Nb3MoCo8 in P-4m2 by DFT-r2SCAN -> net spin moment 1.16 Bohr magnetons per atom
Co, (111) film, thickness of about 10 Å, with substitution of the outermost Co by Pt by vdW-DF -> net spin moment 1.08 Bohr magnetons per atom
FeNi2 in I4/mmm by DFT-PBE -> net spin moment 1.27 Bohr magnetons per atom [observed: FeNi2 (alloy, Fm-3m): saturation moment per atom = 1.444 μB (2 K, SQUID)]
ilmenite CoTiO<sub>3</sub> by DFT-PBE -> net spin moment 0.60 Bohr magnetons per atom
MnSb<sub>4</sub> in #12, (1 1 0) surface, thickness t = 11.8 Å by RPBE -> net spin moment 0.62 Bohr magnetons per atom
TiAu<sub>2</sub>, (001) film, thickness of about 13 Å, with substitution of the outermost Au by Pd by DFT-PBEsol (remark: doubtful) -> net spin moment 0.08 Bohr magnetons per atom
Fe3Co2Ni3 in Pm by DFT-PBE -> net spin moment 1.55 Bohr magnetons per atom
CoPt in #166, (11-20) surface, thickness t = 9.3 Å by DFT-PBEsol -> net spin moment 1.12 Bohr magnetons per atom
TiVSi<sub>4</sub> in #13, (0 0 1) surface, thickness t = 6.1 Å by DFT-PBE -> net spin moment 0.15 Bohr magnetons per atom
chi-WCo<sub>3</sub>, (0001) surface, thickness t = 6.1 Å by DFT-PBE -> net spin moment 0.41 Bohr magnetons per atom
VSe in #194, (10-10) surface, thickness t = 12.7 Å by DFT-PBEsol -> net spin moment 1.01 Bohr magnetons per atom
CrMnTe<sub>2</sub> in #160, (11-20) surface, thickness t = 6.6 Å by DFT-PBEsol -> net spin moment 2.08 Bohr magnetons per atom
CrTaO<sub>4</sub> in #65, (1 0 0) surface, thickness t = 9.7 Å by DFT-PBEsol -> net spin moment 0.49 Bohr magnetons per atom
Fe5PtNi4 in Pmmm, (110) surface, 8.4 Å film by DFT-PBE -> net spin moment 1.71 Bohr magnetons per atom
MnSnAs<sub>2</sub>O<sub>8</sub> in #12 by DFT-r2SCAN -> net spin moment 0.42 Bohr magnetons per atom
Cr<sub>3</sub>NiSb<sub>4</sub> in #164, (10-10) surface, thickness t = 3.4 Å by DFT-PBEsol -> net spin moment 1.18 Bohr magnetons per atom